First-principles data

When Al₃Ga₃In₂N₈ (space group Pm, no. 6) (-1% biaxial strain in the (001) plane) is calculated with HSE06@PBE, the calculated band gap Eg is 2.19 eV. When α-quartz GeO₂ (space group P3₂21, no. 154) is calculated with GGA-PBE, the calculated band gap Eg is 3.09 eV. Experimentally, it has a band gap of 6.6 eV (hexagonal, quartz type). We ran TPSS on TiBaSe₃ (space group Amm2, no. 38) and found that its calculated band gap Eg is 0.00 eV. As measured, TiBaSe3 (P31c) has a band gap of 0.2 eV (lowest absorption edge in polarised infrared transmission). When Ta₂LiKO₆ (space group C2, no. 5) is calculated with PBE0@PBE, the calculated band gap Eg is 6.84 eV.